* CdSnN2 in I-42d: r²SCAN-L volume 16 A^3/atom
* wurtzite InAs in P6₃mc, +2% uniaxial strain along [11-20]: GFN1-xTB (tight binding) volume 28 A^3/atom; vs observed: unstrained InAs (F-43m): volume 27.79 Å³/atom (diffraction)